## PtPdGeSi (space group Pm, monoclinic), (001) biaxial strain, ε = +1%
SevenNet-0 (machine-learned potential) results
average volume per atom: 16 A^3/atom

## Pt3PdGe4 (space group Pm), +2% uniaxial strain along [010]
AM05 results
electronic density of states near the Fermi level (within about 0.2 eV): 0.271 states/eV per atom

## TaNb2PO10 (space group Pm), on the lattice of TaNb2VO10
HSE results
computed direct gap Eg,dir: 2.636 eV

## AlBN2 (space group Cm, monoclinic), (001) biaxial strain, ε = -1%
HSE06@PBE results
computed bandgap energy: 3.6 eV

## Ni4LaGd (space group F-43m, cubic)
PET-OMat-S (machine-learned potential) results
ΔHf: -0.4 eV atom⁻¹

## VMg7 (space group I4/mmm, tetragonal), (110) biaxial strain, ε = -2.4%
GGA-PBE results
lattice strain Δd/d0 of the (110) planes: 2.965 %

## GaFe2Mn (space group I4/mmm, tetragonal), (001) biaxial strain, ε = +1.5%
GGA-PBEsol results
magnetic moment per atom: 0.0 μB/atom

## Zn4S3Se (space group Pm)
PET-OMat-S (machine-learned potential) results
average volume per atom: 21 A^3/atom

## α-quartz GeO2
GGA-PBEsol results
remark: without LO-TO splitting
highest phonon wavenumber at q = 0 (without LO–TO splitting): 903 cm^-1
lab value: highest zone-centre phonon = 960 cm⁻¹ (Raman)

## MoSe2, sheet
HSE06@PBE results
VBM depth below vacuum: 5.4 eV

## TiZrPbCaO6 (space group Pm, monoclinic)
r²SCAN results
computed bandgap energy: 3.3 eV

## TaC (space group P-6m2, hexagonal), keeping the MoC lattice
WC results
computed bandgap energy: 0.0 eV

## orthorhombic tridymite (SiO2) (space group C222_1, orthorhombic), (001) biaxial strain, ε = +2%
GGA-PBEsol results
unit-cell edge length a: 5.101 Å
lattice parameter b: 9.053 Å
c-axis length: 8.336 Å
ρ: 2.074 g cm⁻³
mean NN distance: 1.615 Å
minimum first-shell coordination distance d_min of O: 1.610 Å
lab value: SiO2 (C2221): a = 5.034, b = 8.755, c = 8.212 Å (diffraction, on the paper's own axes); unstrained SiO2 (α-tridymite, C2221): density = 2.26 g/cm³ (natural mineral)

## NiTi2ZrSi4 (space group Pm, monoclinic)
r²SCAN results
computed bandgap energy: 0.0 eV

## cubic GeTe
rev-vdW-DF2 results
K0: 48 GPa
lab value: GeTe (R3m): bulk modulus = 35 GPa (synchrotron powder XRD in a diamond anvil cell)

## NaLiZnS2 (space group I-4m2)
GGA-PBEsol results
remark: without LO-TO splitting
highest phonon wavenumber at q = 0 (without LO–TO splitting): 450 cm^-1

## PbHgSe2 (space group P4/mmm, tetragonal)
GGA-PBEsol results
Debye temperature derived from elastic moduli: 174.2 K

## NiMnSb6 (space group C2/m, monoclinic)
LDA results
magnetic moment per atom: 0.1 μB/atom

## RuMg2O4 (space group Cmce, orthorhombic)
GGA-PBEsol results
electronic density of states near the Fermi level (within about 0.4 eV): 0.463 states/eV per atom
DOS spin polarization near EF: -63.18 %
largest local spin magnetic moment μ_spin: 1.371 μ_B

## beta-CsCl
GGA-PBEsol results
remark: without LO-TO splitting
highest phonon wavenumber at q = 0 (without LO–TO splitting): 98 cm^-1
lab value: CsCl (Pm-3m): highest zone-centre phonon = 101 cm⁻¹ (film, far-infrared transmission)

## MoS2, sheet, biaxial strain ε∥ = +1%
LAK results
computed bandgap energy: 1.8 eV

## HS (space group F-43m, cubic)
LDA results
electronic density of states near the Fermi level (within about 0.2 eV): 0.468 states/eV per atom
average Fermi velocity: 7.140 10⁵ m/s
relative total energy (P41212 phase taken as zero): 722.5 meV atom⁻¹

## ZnMg5O6 (space group R3, rhombohedral)
HSE06@PBE results
computed bandgap energy: 4.5 eV

## BiPb2ScO6 (space group Amm2, orthorhombic)
LDA results
remark: doubtful: it includes the strain energy of another functional's geometry
ΔHf: -1.9 eV atom⁻¹

## Co3HfB2 (space group P6/mmm, hexagonal)
revPBE results
average volume per atom: 10 A^3/atom
lab value: volume = 10.27 Å³/atom (diffraction)

## Zn4ZrP2Bi2 (space group P4/mmm, tetragonal)
LDA results
ΔHf: 0.0 eV atom⁻¹

## HfZrN (space group Cmmm), -2.4% biaxial strain in the (100) plane
GGA-PBE results
electronic density of states near the Fermi level (within about 0.2 eV): 0.450 states/eV per atom
average in-plane stress (tensile positive): -10.77 GPa

## HfZr3O8 (space group P2)
r²SCAN results
remark: doubtful: it includes the strain energy of another functional's geometry
ΔHf: -3.8 eV atom⁻¹

## LaYAl2O6 (space group I-42m), -3.6% uniaxial strain along [100]
GGA-PBE results
computed bandgap energy: 3.4 eV

## SiGe (space group P2/c), +1.5% biaxial strain in the (001) plane
GGA-PBE results
unit-cell edge length a: 2.814 Å
lattice parameter b: 7.227 Å
c-axis length: 3.765 Å
ρ: 4.715 g cm⁻³
mean NN distance: 2.544 Å
minimum first-shell coordination distance d_min of Si: 2.477 Å

## SbFeO3 (space group R3m, rhombohedral), -0.75% uniaxial strain parallel to [0001]
r²SCAN results
me*: 2.69 m_e

## Cd2OTe (space group P3m1), at 1 GPa
GGA-PBE results
electronic density of states near the Fermi level (within about 0.2 eV): 0.253 states/eV per atom